DFT results

Experimentally, unstrained ZnCu2SiTe4 (tetragonal, I-42m) has a band gap of 1.47 eV. According to TASK, stannite ZnCu$_{2}$SiTe$_{4}$ [I$\bar{4}$2m] (uniaxially strained by +3% along [110]) has a calculated band gap of 0.7 eV.
Experimentally, MoSe2 (3-layer polytype, R3m) has an optical gap of 1.51 eV (nanostructure, 2 layers, photoluminescence). At the HISS level, 3R-MoSe$_{2}$ [R3m] shows a calculated band gap of 1.5 eV.
In the lab, unstrained RuTi (B2, Pm-3m) shows a band gap of 0 eV (a metal, no gap). According to vdW-DF3-opt2, B2 RuTi (strained +4.5% in shear between [110] and [001]) has a calculated band gap of 0.0 eV.
According to DFT (PBEsol), orthorhombic Al$_{2}$Ga$_{3}$AsNP$_{3}$ [C222$_{1}$] has a calculated band gap of 1.1 eV.
At the LAK level, trigonal SnZrHfSe$_{6}$ [P3m1] shows a calculated band gap of 0.0 eV.
At the DFT (PBEsol) level, tetragonal Cr$_{4}$W$_{4}$Ta [I4/mmm] (pressurized to 12 GPa) shows a calculated band gap of 0.0 eV.
According to DFT-LDA, monoclinic ReV$_{2}$S$_{6}$ [Cm] (uniaxially strained by +1.5% along [010], zero transverse strain) has a calculated band gap of 0.0 eV.
According to optPBE-vdW, double perovskite RuLuBa$_{2}$O$_{6}$ (remark: doubtful: the gap is so narrow that the bands may be crossed or inverted) has a calculated band gap of 0.1 eV.